DFT results

| Compound | Symmetry | Case | Method | Remark | Result | lab value |
|---|---|---|---|---|---|---|
| Al4PAs2Sb | Pm | +2.4% uniaxial strain along [001], other dimensions held | PBEsol | - | calculated smallest direct gap 0.607 eV | - |
| orthorhombic Nb2W3 | Fmmm | (001) plane strained biaxially by +3% | PET-MAD-S 1.6 (machine-learned potential) | - | volume 17.3 Å³/atom | - |
| hexagonal NbCrAlC | P-6m2 | (11-20) plane strained biaxially by +0.8% | PBEsol | - | volume 12.8 Å³/atom | - |
| hexagonal MoPt | P-6m2 | - | PW91 | - | volume 15.6 Å³/atom | - |
| tetragonal ZrSiSe4 | P-4m2 | under 0.5 GPa pressure | PBEsol | - | density of states within about 0.2 eV of the Fermi level 0.181 states/eV per atom | - |
| Ba2La2MnO6 | I4/mmm | -1.5% uniaxial strain along [110] | PBEsol | doubtful | density of states within about 0.4 eV of the Fermi level 0.205 states/eV per atom; spin polarisation near the Fermi level -38.93 % | - |
| orthorhombic Sr3ZrSn2O9 | Cmmm | +2% equibiaxial strain in (010), other strain components zero | PBE | - | calculated smallest direct gap 2.423 eV | - |
| HfSi2O6 | C2 | - | PBE | - | volume 16.2 Å³/atom | - |
| rhombohedral Ti2Nb3N5 | R-3m | - | PBEsol | - | density of states within about 0.2 eV of the Fermi level 0.447 states/eV per atom | - |
| MgHg2STe2 | P3m1 | - | MACE-MPA-0 (machine-learned potential) | - | formation energy -0.42 eV/atom | - |
| KTaO3 | Pm-3m | +2% biaxial strain in the (001) plane, other dimensions held | PBE0 | - | calculated band gap 4.02 eV | unstrained KTaO3 (Pm-3m): band gap = 3.5 eV (powder, diffuse reflectance) |
| rhombohedral Ag3Cu3Sn2 | R3m | - | PBEsol | - | density of states within about 0.2 eV of the Fermi level 0.234 states/eV per atom | - |